crystal; symmetry; case; experiment; functional; remark; calculated band gap E_g [eV]
Ga2O12Se4Sr; P-1, No. 2; -; -; HSE06; -; 5.69
CaO6SiTe; P312, No. 149; -; -; HSE06; -; 5.47
CoIn8; P-62m, No. 189; -; -; r²SCAN; -; 0.00
Mg4VO5; C2/m; -; -; HSE06; -; 3.35
NaBiO3; Pnma; -; NaBiO3 (R-3): optical gap 2.6 eV (at an unstated temperature); r²SCAN; -; 0.87
La2Pt4AlSi3; P-4m2; -; -; r²SCAN; -; 0.00
SmZn2; Imma, No. 74; -; -; r²SCAN; 4f levels left out; 0.00
β-Mg3As2; P-3m1; -; Mg3As2 (cubic, Ia-3): band gap 2.6 eV; r²SCAN; -; 1.40
HgBeS2; I-42d; -; -; HSE06+D3; -; 2.65
As2CaCd2; P-3m1, No. 164; -; -; r²SCAN; -; 0.76
CrGaO3; R-3, No. 148; -; -; r²SCAN; -; 3.15
Al5In3O12; Ia-3d, No. 230; -; -; G0W0 with spin-orbit coupling; -; 4.99
powellite (calcium molybdate); -; NM calculation; CaMoO4 (I41/a): band gap 4.76 eV (single crystal, optical absorption edge); r2SCAN0; -; 6.15
Ga3SiCN3; Pm; -; -; DD-r2SCANH with spin-orbit coupling; -; 4.37
MnSe4SnTl2; I-42m, No. 121; -; -; HSE06; -; 1.15
copper metavanadate; P-1, No. 2; -; -; PBEsol; -; 0.67
CdZn2S3; Cmc21; -; -; r²SCAN; -; 2.27
chalcopyrite cadmium tin phosphide; -; -; band gap 1.17 eV (chalcopyrite); HSE06 with spin-orbit coupling; -; 1.14
Ir2Mn; Cm, No. 8; -; -; r²SCAN; -; 0.00
Ti3Sn7O20; Cmmm; -; -; G0W0 with spin-orbit coupling; -; 4.16
CsCl-type CaTl; -; -; -; r2SCAN+rVV10; -; 0.00
Fe4Si4Zr3; Immm, No. 71; -; -; r²SCAN; -; 0.00
Hf2(PO4)2(SeO4); Pc; -; -; HSE06; -; 5.60
CoCuFe2; I4/mmm, No. 139; -; -; r²SCAN; -; 0.00
Ca3Al2O6; R-3c; -; -; HSE06; -; 5.15
F3LiZn; R3c, No. 161; -; -; HSE06; -; 7.03
Na2ZrS3; C2/m; -; -; HSE06; -; 2.68
NaO6RuY2; P21/c, No. 14; -; -; HSE06; -; 2.81
SrZnAsF; P4/nmm; -; -; HSE06; -; 1.50
eta-MgZn2; -; -; band gap 0 eV (metallic, no gap); r2SCAN+rVV10; -; 0.00
BaCa2O9Si3; P-1, No. 2; -; -; DD-r2SCANH with spin-orbit coupling; -; 8.52
perovskite potassium vanadium trifluoride; -; -; -; HSE06; -; 3.70